formula & theory & base-10 logarithm of the solubility in mol/kg at pH 13 and a potential of 1 V \\
\hline
andradite (Fe$_{2}$Ca$_{3}$Si$_{3}$O$_{12}$) & a Pourbaix diagram (r²SCAN, with tabulated energies of ions and oxides) & -5.0 \\